TeCl4 [C2/c] | optB86b-vdW | average volume per atom: 29 Å³/atom [measured: volume = 30.23 Å³/atom (diffraction)]
palladium cobaltate delafossite | MS2 | average volume per atom: 10 Å³/atom
cubic perovskite barium zirconate | B3LYP | computed minimum direct band gap: 5.30 eV [measured: smallest direct gap = 5.3 eV (cubic perovskite, Gamma-Gamma)]
Cs2Hg3I8 [Cm, no. 8] | DFT-HSE06 (remark: it relaxed far from the starting structure) | computed minimum direct band gap: 2.82 eV
diamond-cubic germanium [Fd-3m, no. 227] | vdW-DF3-opt2 | longitudinal sound speed: 4.90 km s⁻¹ | transverse sound velocity: 3.00 km s⁻¹ | Debye characteristic temperature: 343 K [measured: longitudinal speed of sound = 5.5 km/s (single crystal), transverse speed of sound = 3.1 km/s (293 K), Debye temperature = 366 K]
MoPt2-type VPt2 | rev-vdW-DF2 | average volume per atom: 14 Å³/atom [measured: volume = 14.39 Å³/atom (diffraction)]
jacobsite (manganese ferrite) | r2SCAN+U | local spin moment on Mn: 3.93 Bohr magnetons | local spin moment on Fe: 3.99 Bohr magnetons [measured: ordered moment = 4.6 μB (spinel, for Mn, 4.2 K, tetrahedral A site, neutron diffraction), ordered moment = 4.6 μB (spinel, powder, for Fe, 4.2 K, mean over octahedral B site, mostly Fe, some Mn, neutron diffraction)]
cesium silver bismuth chloride double perovskite | DFT-PBE | average volume per atom: 33 Å³/atom [measured: volume = 31.43 Å³/atom (293 K, diffraction)]
zinc aluminate spinel | BLYP (remark: the highest of several) | ν_LO(Γ): 778 cm⁻¹
NdGaO3 [Pnma] | vdW-DF3-opt2 | a: 5.561 Å | lattice parameter b: 7.744 Å | c: 5.438 Å [measured: a = 3.851 Å (perovskite, pseudocubic one-formula cell, on the paper's own axes)]
AlVTe2O8 [P21/c] | HSE06, corrected for spin-orbit coupling | computed minimum direct band gap: 4.31 eV [measured: band gap = 2.9 eV (UV-vis diffuse reflectance)]
α-cesium chloride | HSE06+D3 | static dielectric constant: 7 [measured: static permittivity = 7.2 (table mostly at 300 K)]
fluorite uranium dioxide | AM05 | C33: 398 GPa | C44: 78.4 GPa | C66: 78.4 GPa [measured: C44 = 64 GPa (fluorite, single crystal)]
tantalum trichloride [C2/m, no. 12] | PBE+D3 | local spin moment on Ta: 0.00 Bohr magnetons
titanium trisulfide [P2_1/m, no. 11] | DFT-r2SCAN | average volume per atom: 19 Å³/atom [measured: volume = 18.12 Å³/atom (293 K, diffraction)]
corundum-type V2O3 [R-3c] | DFT-PBEsol | E_f: -2.4 eV atom⁻¹ [measured: formation enthalpy = -1238 kJ/mol (Al2O3 type)]